Simulation summary

Q: What does isotropic Eliashberg theory in PBEsol give for rhombohedral Ba2Au (space group R-3m, #166)?
A: The superconducting Tc within the isotropic approximation to Eliashberg theory is 0.0 K.

Q: What does isotropic Eliashberg theory in PBEsol give for RbK7ZnSn (space group P3m1)?
A: The superconducting Tc within the isotropic approximation to Eliashberg theory is 0.0 K.

Q: What does isotropic Eliashberg theory in PBEsol give for orthorhombic Ca2GaAlSi2 (space group Imm2, #44)?
A: The superconducting Tc within the isotropic approximation to Eliashberg theory is 6.3 K.

Q: What does isotropic Eliashberg theory in PBEsol give for tetragonal La2Al (space group I4/mcm, #140)?
A: The superconducting Tc within the isotropic approximation to Eliashberg theory is 5.6 K.

Task: estimate the isotropic Eliashberg theory in PBEsol result for orthorhombic TaNb2MoCo2 (space group Fmm2, #42).
Answer: superconducting Tc within the isotropic approximation to Eliashberg theory 1.5 K

Task: estimate the isotropic Eliashberg theory in PBEsol result for Li2GeSi (space group P4/mmm).
Answer: superconducting Tc within the isotropic approximation to Eliashberg theory 3.8 K

Task: estimate the isotropic Eliashberg theory in PBEsol result for tetragonal tungsten disilicide (space group I4/mmm, #139).
Answer: superconducting Tc within the isotropic approximation to Eliashberg theory 0.0 K

Q: What does isotropic Eliashberg theory in PBEsol give for rhombohedral YZrAs2 (space group R-3m, #166)?
A: The superconducting Tc within the isotropic approximation to Eliashberg theory is 0.4 K.

Task: estimate the isotropic Eliashberg theory in r²SCAN result for tetragonal BaPtSi3 (space group I4mm, #107).
Answer: superconducting Tc within the isotropic approximation to Eliashberg theory 2.2 K
Experimentally, it has a superconducting temperature of 2.25 K (on a polycrystal).

Q: What does isotropic Eliashberg theory in PBEsol give for Ni5PdGaTe2 (space group I4mm)?
A: The superconducting Tc within the isotropic approximation to Eliashberg theory is 0.0 K.

Q: What does isotropic Eliashberg theory in PBEsol give for hexagonal ordered Ba0.5Sr0.5Ga2 (space group P6/mmm, #191)?
A: The superconducting Tc within the isotropic approximation to Eliashberg theory is 0.9 K.

Q: What does isotropic Eliashberg theory in PBEsol give for tetragonal CuGeP2 (space group P-4m2, #115)?
A: The superconducting Tc within the isotropic approximation to Eliashberg theory is 0.0 K.